With LDA, we obtain for an ultrathin sheet of trigonal WSSe (space group P-3m1) (1-layer-thick film) a computed band gap of 1.87 eV. As measured, WSSe (P3m1) has an optical gap of 1.89 eV (film, 1 layer, 4 K, reflectance contrast and photoluminescence).
With PBEsol, we obtain for AgCd (space group P-6m2) a lattice constant a of 3.003 Å, a lattice constant c of 4.673 Å, a density of 10.02 g/cm³, a mean distance to the nearest neighbour of 2.909 Å and a shortest distance between two atoms of 2.909 Å.
Calculations on Ge at the Al position in rhombohedral FeAl2B6 (space group R-3m) (dopant: Ge, 6.25%) with LDA yield a density of states within about 0.4 eV of the Fermi level of 0.252 states/eV per atom, a spin polarisation near the Fermi level of 20.67 %, a net spin moment of the cell of 14.67 μB and a largest spin moment on one atom of 1.678 μB.
With PBE, we obtain for a neutral Ge vacancy (site 7 of 7) in Ge7Si3 (space group Cm) (30-atom cell) a mean outward shift of the defect site's first shell of neighbours of -0.405 Å and a largest shift of a host atom of 0.482 Å.
With MACE-MPA-0 (machine-learned potential), we obtain for S at the Sb position in half-Heusler ZrCoSb (1 of 8 replaced) a substitution energy of 0.67 eV.
Calculations on the neutral H interstitial in trigonal ordered Sn0.25Ge0.75 (space group P3m1) (calculated in a cell of 36 atoms) with PBE yield a density of states within about 0.4 eV of the Fermi level of 0.146 states/eV per atom.
Calculations on Sb substituting for Te in PtSTe (space group P3m1) (1 in 9) with PBE yield a density of states within about 0.4 eV of the Fermi level of 0.268 states/eV per atom.
With MACE-MPA-0 (machine-learned potential), we obtain for orthorhombic Fe2CoNi2 (space group Imm2) a shear modulus (Hill average) of 75.73 GPa, a Young's modulus (Hill average) of 198.4 GPa, a highest zone-centre vibration of the computed cell of 235.4 cm⁻¹, a Poisson's ratio (Hill average) of 0.310, a longitudinal speed of sound in a polycrystal of 5.711 km/s and a transverse speed of sound in a polycrystal of 2.998 km/s.
With HSE06, we obtain for tetragonal BaMn2P2 (space group I4/mmm) a largest spin moment on one atom of 2.386 μB. As measured, BaMn2P2 (ThCr2Si2-type tetragonal, I4/mmm) has an ordered moment of 4.2 μB (powder, for Mn, neutron diffraction).
With PBEsol, we obtain for the (010) orthorhombic ordered MoGe0.5Si1.5 surface (space group Amm2) (6.8 Å slab) a surface energy of 2.27 J/m2.
Calculations on monoclinic ordered Cs1.5K4.5ZnSe4 (space group Cm) with PET-OMat-S (machine-learned potential) yield a volume of 35.6 Å³/atom.
With LAK, we obtain for a neutral O vacancy (site 3 of 5) in coesite (SiO2) (space group C2/c) (calculated in a cell of 24 atoms) a computed widest gap near the Fermi level of 5.752 eV and a computed gap between filled and empty levels of 5.752 eV. In the lab, undoped SiO2 (amorphous) shows a band gap of 8.9 eV (approximate).
Calculations on the (11-20) rhombohedral SnCdSeTe surface (space group R3m) (4.3 Å slab) with r²SCAN (remark: doubtful: it includes the strain energy of another functional's geometry) yield a surface energy of 0.12 J/m2.
Calculations on the (001) c-Si surface (H-capped slab of thickness 5.4 Å) with LDA yield an electron affinity of 3.61 eV.
With PBE, we obtain for the (10-10) rhombohedral MgZrN2 surface (space group R-3m) (4.7 Å slab) a surface energy of 2.35 J/m2.
Calculations on tetragonal ordered Cs0.75Rb0.25Cl0.5Br0.5 (space group I4/mmm) with PBE+D3 yield a shear modulus (Hill average) of 5.44 GPa, a Young's modulus (Hill average) of 13.95 GPa, a highest zone-centre vibration of the computed cell of 91.44 cm⁻¹, an energy of mixing from Cs2ClBr and Rb2ClBr in the P4/mmm structure of 3.636 meV/atom, a Poisson's ratio (Hill average) of 0.281 and a longitudinal speed of sound in a polycrystal of 2.382 km/s.